DFT results

compound & symmetry & system & theory & remark & result & expt. \\
\hline
RbKCd$_{2}$As$_{2}$ & P-3m1 & - & GGA-PBEsol & - & lowest Γ-point phonon frequency excluding acoustic modes (imaginary reported as negative) 38.84 cm^-1 & - \\
TiNbCo4Al2 & P-4m2 & Ta substituting for Ti, 1 in 4 & r2SCAN+rVV10+SOC & - & density of states N(E) averaged over approximately E$_{F}$ ± 0.4 eV 0.779 states/eV per atom & - \\
ZrSi$_{2}$ & C2/c & Pb at the Si position (Pb$_{\mathrm{Si}}$) (next to 4 Si and 4 Zr), 1 out of 20 & HSE06 hybrid DFT & - & substitutional energy 1.55 eV & - \\
Fe$_{4}$Co$_{6}$AlGa & C2/m & - & GGA-PBEsol & - & heat of formation -0.18 eV atom⁻¹ & - \\
BaSrAg$_{2}$Sn$_{12}$ & I4/mmm & - & GGA-PBEsol & - & density of states N(E) averaged over approximately E$_{F}$ ± 0.4 eV 0.426 states/eV per atom; ΔH$_{mix}$ relative to BaAgSn$_{6}$ (P4/mmm) and SrAgSn$_{6}$ (P4/mmm) 0.306 meV atom⁻¹ & - \\
Ba3GeO & Pnma & (100) surface, 11.3 Å film & GGA-PBEsol & doubtful: the gap is so narrow that the bands may be crossed or inverted & calculated lowest direct band-gap energy E$_{dir}$ 0.071 eV & Ba3GeO (Pnma): optical gap 0.58 eV (at an unstated temperature, by diffuse reflectance, on a polycrystal) \\
YCuTe$_{2}$ & P2/m & - & r2SCAN meta-GGA & - & length of lattice vector a 6.909 Å; b 4.332 Å; lattice parameter c 7.499 Å & - \\
MoPtPd(110) surface & Imm2 & 11.2 Å thin film & HSE06 hybrid DFT & - & density of states N(E) averaged over approximately E$_{F}$ ± 0.2 eV 0.598 states/eV per atom & - \\
anti-K2NiF4-type K$_{4}$OBr$_{2}$(100) surface & - & 12.8 Å thin film & PBEsol+D3 & - & electron affinity χ 1.14 eV & - \\
Hf$_{2}$Zr$_{2}$TaSe$_{10}$ & P-3m1 & neutral interstitial Hf (Hf$_{\mathrm{i}}$), cell size N$_{atoms}$ = 45 & r2SCAN+D3(BJ) & - & density of states N(E) averaged over approximately E$_{F}$ ± 0.4 eV 0.333 states/eV per atom & - \\
BaSr$_{3}$Zr$_{4}$O$_{12}$ & Pm & Nb at the Zr position (Nb$_{\mathrm{Zr}}$) (site 1 of 2), 1 out of 8 & r2SCAN meta-GGA & - & length of lattice vector a 5.830 Å; b 8.255 Å; lattice parameter c 5.837 Å; avg. dopant–NN distance (6 neighbors) 2.036 Å; ΔV$_{atom}$/V$_{atom}$ -0.726 % & - \\
Cd$_{2}$HgS$_{3}$ & Cc & Zn at the Hg position (Zn$_{\mathrm{Hg}}$), 1 out of 6 & GW (G₀W₀@PBE) & - & calculated widest gap in the density of states around E$_{F}$ 1.012 eV; calculated energy gap between occupied and unoccupied states 1.012 eV & - \\
V$_{2}$Au$_{3}$(110) surface & P4/nmm & 4.6 Å thin film & GGA-PBEsol & not the ground state & E$_{surf}$ 1.37 J/m^2 & - \\
Ga$_{3}$Al$_{2}$P$_{2}$Sb$_{3}$ & Cm & - & GGA-PBEsol & - & lowest Γ-point phonon frequency excluding acoustic modes (imaginary reported as negative) 48.65 cm^-1 & - \\
Ta3Sn & Pm-3n & - & HISS & - & density of states N(E) averaged over approximately E$_{F}$ ± 0.4 eV 0.710 states/eV per atom & - \\
Hf$_{2}$TaSi$_{2}$(100) surface & P4/mbm & 6.8 Å thin film & HSE06 hybrid DFT & - & density of states N(E) averaged over approximately E$_{F}$ ± 0.2 eV 0.540 states/eV per atom & - \\
ordered MoSe$_{1.5}$Te$_{0.5}$ & - & S at the Se position (S$_{\mathrm{Se}}$) (site 2 of 3) in a sheet, 1 out of 18 & r2SCAN meta-GGA & - & length of lattice vector a 3.372 Å; b 5.828 Å; z$_{max}$ − z$_{min}$ of the atomic positions 3.588 Å; avg. dopant–NN distance (3 neighbors) 2.403 Å; change in the in-plane area per atom -0.404 % & - \\
Ti$_{2}$ZnN & P6$_{3}$/mmc & - & r2SCAN+rVV10 & - & density of states N(E) averaged over approximately E$_{F}$ ± 0.4 eV 0.492 states/eV per atom & - \\
MgCo$_{4}$Ga$_{3}$(11-20) surface & R-3m & 8.1 Å thin film & HISS & - & WF 4.33 eV & - \\
W3Ir & Pm-3n & - & PET-OMat-S (machine-learned potential) & - & isotropic shear modulus μ (Hill approximation) 110.7 GPa; Young's modulus E in the Hill approximation 294.6 GPa; elastic stiffness c11 563.9 GPa; elastic stiffness c12 152.2 GPa; elastic stiffness c44 71.20 GPa; isotropic Poisson ratio (VRH) 0.330 & - \\
ordered Zr$_{0.25}$Ti$_{0.75}$N(100) surface & I4/mmm & 8.6 Å thin film & EV93 & - & calculated energy band gap 0.00 eV & - \\
Ge$_{2}$Si$_{3}$C$_{3}$ & Pm & - & HSE06 hybrid DFT & - & density of states N(E) averaged over approximately E$_{F}$ ± 0.4 eV 0.153 states/eV per atom & - \\
Mo$_{2}$FeB$_{2}$ & P4/mbm & - & r2SCAN meta-GGA & - & density of states N(E) averaged over approximately E$_{F}$ ± 0.4 eV 0.454 states/eV per atom; spin polarization near the Fermi level 7.42 %; largest local magnetic moment (spin contribution) 2.422 Bohr magnetons & - \\
Ca$_{4}$SnP(101) surface & P4/mmm & 4.1 Å thin film & HISS+SOC & doubtful: it includes the strain energy of another functional's geometry & E$_{surf}$ 0.49 J/m^2 & - \\
Co$_{2}$In$_{3}$ & P-3m1 & - & PET-OMat-S (machine-learned potential) & - & elastic stiffness c44 47.75 GPa; isotropic Poisson ratio (VRH) 0.291; polycrystalline longitudinal sound velocity 4.322 km/s; transverse wave speed c$_{T}$ in a polycrystalline solid 2.348 km/s; Debye temperature Θ$_{D}$ from the average sound velocity 297.9 K & - \\
beta-InSe & P6$_{3}$/mmc & Fe at the In position (Fe$_{\mathrm{In}}$), 1 out of 16 & r2SCAN+D3(BJ) & - & length of lattice vector a 4.013 Å; lattice parameter c 16.90 Å; avg. dopant–NN distance (4 neighbors) 2.500 Å; ΔV$_{atom}$/V$_{atom}$ -1.187 % & - \\
TaRuO$_{4}$ & I4$_{1}$md & - & GGA-PBEsol & - & magnetic moment per atom 0.11 μB per atom & - \\
GaBAs2 & P3m1 & Se substituting for As (site 3 of 6), 1 in 24 & r2SCAN meta-GGA & doubtful: the moment doesn't fit the electron count, so bands are partly filled on this k-mesh & net spin magnetic moment per cell 0.558 Bohr magnetons; largest local magnetic moment (spin contribution) 0.076 Bohr magnetons & - \\
Na$_{2}$NiH$_{4}$ & I4/mmm & Pd at the Ni position (Pd$_{\mathrm{Ni}}$), 1 out of 9 & GGA-PBEsol & - & substitutional energy -0.36 eV & - \\
Ba$_{4}$SbTe$_{2}$Br & I4/mmm & - & r2SCAN meta-GGA & - & length of lattice vector a 7.002 Å; lattice parameter c 14.13 Å & - \\
Tl$_{3}$BS$_{3}$ & P2$_{1}$/m & - & rVV10 & - & length of lattice vector a 5.483 Å; b 9.917 Å; lattice parameter c 6.701 Å & - \\
Sr8RhAu2 & C2/m & - & HSE06 hybrid DFT & - & calculated energy band gap 0.00 eV & - \\